Computed values

At the HSE06 hybrid DFT level, the (1 0 0) face of BaZnInGa2 [Imm2] (slab thickness = 11.3 Å) (remark: doubtful: it includes the strain energy of another functional's geometry) shows a surface energy of 0.71 J/m^2.
At the r2SCAN meta-GGA level, Cd5Zn2S4Se3 [R3m] shows an a of 4.118 Å and a lattice constant c of 71.71 Å.
According to PBE0-1/3, a substitutional Ge impurity at the N site (next to 3 Al and 1 In) in InAl4N5 [I-4] (site fraction 1/20) has a calculated energy separation between the highest filled and lowest empty states of 2.290 eV, a total spin magnetic moment of the cell of 1 μ_B and a largest on-site spin moment of 0.240 μ_B.
At the r2SCAN+rVV10 level, In substituting for Cr in Cr3Si [Pm-3n] (1 in 24) shows a substitution energy of 3.75 eV.
At the r2SCAN+D3(BJ) level, a substitutional P impurity at the Se site (site 2 of 5) in Pt5SSe5Te4 [P3m1] (site fraction 1/15) shows a DOS near EF (about ±0.4 eV) of 0.273 states/eV per atom.
At the rVV10 level, NbFeS5 [P21/m] shows a DOS near EF (about ±0.4 eV) of 0.442 states/eV per atom, a VRH shear modulus G of 15.59 GPa, a VRH Young's modulus of 41.78 GPa and a Poisson's ratio (Voigt–Reuss–Hill average) of 0.340.
Experiment gives Nb4O5 (P42/nmc) a volume of 11.83 Å³/atom (diffraction). According to PET-OMat-S (machine-learned potential), Nb4O5 [P42/nmc] has a V/N of 12.3 Å3/atom.
At the PBEsol+DMFT level, RuRh2Pt6 [C2/m] shows a largest long-lived d-shell local moment in the paramagnetic state of 0.374 μ_B, an instantaneous d-shell moment (maximum over sites) of 1.642 μ_B and a mass enhancement factor of 1.147.
According to HSE06 hybrid DFT, a neutral Te-on-Sb antisite in NpSbTe [P4/nmm] (supercell size: 24 atoms) has a total spin magnetic moment of the cell of 31.7 μ_B and a largest on-site spin moment of 3.791 μ_B.
At the r2SCAN meta-GGA level, Cd substituting for Al in Cu2ZnAlSe4 [I-42m] (1 in 4) shows an a of 5.535 Å, a lattice constant c of 11.43 Å, an average of the 4 shortest interatomic distances from the doping site of 2.601 Å and a ΔV_atom/V_atom of 1.403 %.
At the DFT (PBEsol) level, a neutral Cu-on-Ag antisite in AgCu5 [P4/mmm] (54-atom simulation cell, Ag-rich chemical potentials) shows a formation enthalpy of -0.23 eV.
At the HSE06 hybrid DFT level, a substitutional Ga impurity at the Pb site (site 1 of 6) in Pb6SSe3Te2 [Pmm2] (site fraction 1/24) (remark: doubtful: it includes the strain energy of another functional's geometry) shows a substitution energy of 0.87 eV.
At the HSE06 hybrid DFT level, a substitutional Cl impurity at the O site in Rb2BaO2 [C2/m] (site fraction 1/14) (remark: doubtful: the run may have ended in a false, metastable or unconverged electronic or spin state) shows a calculated energy separation between the highest filled and lowest empty states of 0.000 eV, a total spin magnetic moment of the cell of 0.000 μ_B and a largest on-site spin moment of 0.000 μ_B.
According to r2SCAN+SOC, Hf substituting for Sc (8-fold site) in Sc5Si3 [P63/mcm] (1 in 30) (remark: doubtful: it includes the strain energy of another functional's geometry) has a substitution energy of 0.26 eV.
According to DFT-LDA, the (1 1 0) face of IrIn2 [Fm-3m] (slab thickness = 4.5 Å) (remark: doubtful: it includes the strain energy of another functional's geometry) has a surface energy of 1.21 J/m^2.
At the HSE12s level, the (100) surface of Hf2RuSi2 [P4/mbm] (18.8 Å film) shows a DOS near EF (about ±0.2 eV) of 0.365 states/eV per atom.
At the HSE06+D3 level, RhTeBr [C2/m] shows an average layer-to-layer distance of 5.984 Å.
At the HSE06 hybrid DFT level, the (0001) face of Mg4Zn3 [P63/m] (slab thickness = 11.5 Å) (remark: doubtful: it includes the strain energy of another functional's geometry) shows a surface energy of 0.66 J/m^2.
At the HISS level, W2MoReS8 [Imm2] (remark: doubtful: the average over energy may be far from the value at the Fermi level itself, and can even change the other way) shows a DOS near EF (about ±0.4 eV) of 0.173 states/eV per atom.
At the EAM (force field) level, Pd8NiPt3 [P1] shows a K0 of 208 GPa.
According to DFT (PBEsol), the (1 0 0) face of PdZn8 [I4/mmm] (slab thickness = 8.1 Å) has an electron work function of 4.00 eV.
At the r2SCAN meta-GGA level, the (1 1 0) face of Rb2Cd2SSe2 [C2/m] (slab thickness = 8.1 Å) shows an E_vac − E_CBM of 2.12 eV.
According to r2SCAN meta-GGA, a neutral Sn-on-Si antisite (site 11 of 12) in Sn3GeSi12 [Cm] (32-atom cell) has a DOS near EF (about ±0.4 eV) of 0.086 states/eV per atom.
At the r2SCAN meta-GGA level, a substitutional Pt impurity at the Sn site in cobalt distannide [I4/mcm] (site fraction 1/16) shows a substitution energy of 0.02 eV.
At the DFT (PBEsol) level, the (100) surface of Gd2CuO4 [I4/mmm] (3.9 Å film) (remark: doubtful) shows a degree of spin polarisation around EF of 32.00 %.
According to DFT (PBEsol), the (11-20) face of LaCrAs2 [R-3m] (slab thickness = 6.0 Å) has a calculated bandgap energy of 0.00 eV.
According to r2SCAN meta-GGA, MnRuBiP3 [Pm] has a V/N of 16.2 Å3/atom.
At the evGW0@r2SCAN level, In3GaTeSe2S [P2/m] shows a calculated bandgap energy of 1.41 eV.
According to DFT (PBEsol), a neutral Cl interstitial in Cs2BiCl5 [I4mm] (32-atom cell, from the pure elements) has a formation enthalpy of -0.08 eV.
According to r2SCAN meta-GGA, a 2D form of PtTeSe4 has an a of 3.806 Å, a b lattice parameter of 6.585 Å and a thickness between the outermost atoms of 3.154 Å.
According to DFT (PBEsol), neutral interstitial O in AlB4N5 [I-4] (30-atom host supercell, chemical potentials taken from the elemental phases) has a formation enthalpy of 3.16 eV.
According to MACE-MPA-0 (machine-learned potential), a substitutional Pt impurity at the Ni site (next to 12 Ni) in CrNi3 [P4/mmm] (site fraction 1/27) has a substitution energy of -0.11 eV.